DFT results

According to MACE-MPA-0 (machine-learned potential), ZnGeO3 (C2/m) has an average volume per atom of 11.1 Å3/atom. At the DFT (r2SCAN) level, CoRu3Si8 (Pm-3m) shows a DOS near E_F (about ±0.4 eV) of 0.438 states/eV per atom. At the DFT (PBEsol) level, Pt substituting for Ni in Fe3Co2Ni (P4/mmm) (25% Pt) shows a DOS near E_F (about ±0.4 eV) of 0.926 states/eV per atom, a degree of spin polarisation around E_F of -60.68 %, a net spin magnetization integrated over the cell of 48.36 μ_B and a maximum site-projected spin moment of 2.750 μ_B. According to rSCAN, a (010)-oriented Si3CSn2 surface (Imm2) (5.9 Å thin film) has an E_vac − E_F of 4.87 eV. According to DFT-LDA, a (100)-oriented In3As2Sb surface (I-4m2) (8.8 Å thin film) has an ionization energy of 4.79 eV. At the DFT (r2SCAN) level, a (11-20)-oriented ZnGeN2 surface (R3m) (9.7 Å thin film) shows a computed VBM–CBM gap of 0.54 eV. Experimentally, bulk ZnGeN2 (Pna21) has a band gap of 3.4 eV (direct). According to r2SCAN+rVV10, W2Mo2S5Se3 (Cm) (remark: doubtful: it includes the strain energy of another functional's geometry) has an E_f of -0.88 eV per atom. At the DFT (PBEsol) level, a (100)-oriented Au3CuSn4 surface (C2/m) (5.4 Å thin film) shows an E_surf of 1.00 J/m2. At the DFT (PBE) level, a neutral Hf interstitial in HfZrO4 (I41/a) (24-atom cell, from the pure elements) shows a defect formation energy of 3.36 eV. At the PBE+D3 level, a sheet of ordered In0.5Ga0.5S0.5Se0.5 (R3m) (2 monolayers) shows a computed minimum direct energy gap of 1.421 eV. At the HSE06@PBE level, a (101)-oriented tetragonal TlInTe2 surface (10.9 Å thin film) shows an ionization energy of 5.16 eV. At the SCAN level, a (11-20)-oriented C2Si surface (P3m1) (8.8 Å thin film) shows an ionization energy of 5.04 eV. According to optB86b-vdW, a sheet of 3R-NbSe2 (R3m) (3 layers) has an E_vac − E_F of 5.76 eV. Measurements on NbSe2 (P63/mmc) find a work function of 5.9 eV. According to PET-OMat-S (machine-learned potential), a (11-20)-oriented VN surface (P6_3mc) (4.5 Å thin film) has an E_surf of 1.19 J/m2. According to DFT-LDA, a substitutional Pb impurity at the In site (PbIn) in LaPtIn (P-62m) (Pb doping level: 16.7%) has a DOS near E_F (about ±0.4 eV) of 0.635 states/eV per atom. At the DFT (PBE) level, LaY4N5 (R-3m) shows a lattice constant a of 3.520 Å and a cell parameter along the c axis of 43.34 Å. At the rSCAN level, a sheet of ScGe2SbSe5 shows a computed widest band gap in the vicinity of the Fermi level of 0.833 eV and a computed E_gap (HOMO-LUMO) of 0.833 eV. According to DFT (PBE), a (001) film of SiO2 (≈7 Å thick, O → S substitution at the outermost O sites) has an ionization energy of 7.05 eV. According to MACE-MPA-0 (machine-learned potential), ordered PbS0.8Se0.2 (C2/m) (remark: without LO-TO splitting) has a highest-frequency Γ mode without LO–TO splitting of 214 cm-1. According to DFT (PBEsol), TiVO4 (I-4m2) has an average volume per atom of 11.0 Å3/atom. At the DFT (PBE) level, a neutral O vacancy (next to 2 Ta) in K2TaNbO6 (P4/mmm) (30-atom cell, from the pure elements) (remark: doubtful: it includes the strain energy of another functional's geometry) shows a defect formation energy of 5.67 eV. At the DFT (PBEsol) level, CsRbSnClI5 (Imm2) shows an average volume per atom of 41.1 Å3/atom. According to DFT (PBE), a (010)-oriented InGa2P3 surface (Imm2) (17.7 Å thin film) has an electron affinity of 4.39 eV. At the HSEsol level, Li4Zn4As3P (P-43m) shows a computed VBM–CBM gap of 1.46 eV. According to DFT (PBE), a (001)-oriented fcc Mg surface (20.3 Å thin film) has a DOS near E_F (about ±0.2 eV) of 0.504 states/eV per atom. At the DFT (PBEsol) level, Hg substituting for Al (site 5 of 5) in GaAl5N3As3 (P3m1) (5% Hg) shows a DOS near E_F (about ±0.4 eV) of 0.105 states/eV per atom. According to PBE+D3(BJ), ordered In0.5Al0.5P0.5As0.5 (Pmm2) has a computed widest band gap in the vicinity of the Fermi level of 1.170 eV and a computed E_gap (HOMO-LUMO) of 1.170 eV. At the MS2 level, a substitutional Pb impurity at the Al site (PbAl) (next to 3 As and 1 P) in ordered AlP0.5As0.5 (R3m) (+0.5% equibiaxial strain in (0001) ∥ cubic {111}, replacing 1 in every 14) shows a computed widest band gap in the vicinity of the Fermi level of 1.488 eV and a computed E_gap (HOMO-LUMO) of 0.000 eV. At the SevenNet-0 (machine-learned potential) level, the (10-10) surface of wurtzite InSb (P63mc) (11.9 Å film) shows an E_surf of 0.29 J/m2. According to DFT-LDA, a sheet of ordered GeSe0.75S0.25 has an electron affinity of 3.55 eV. At the WC level, a substitutional As impurity at the O site (AsO) (site 1 of 2) in Mg2ZnO3 (Immm) (As doping level: 6.67%) shows a net spin magnetization integrated over the cell of 1 μ_B and a maximum site-projected spin moment of 0.501 μ_B. According to DFT (PBE), a sheet of InGaSe3 has a lattice constant a of 3.983 Å and a thickness d from the bottommost to the topmost atom of 6.544 Å.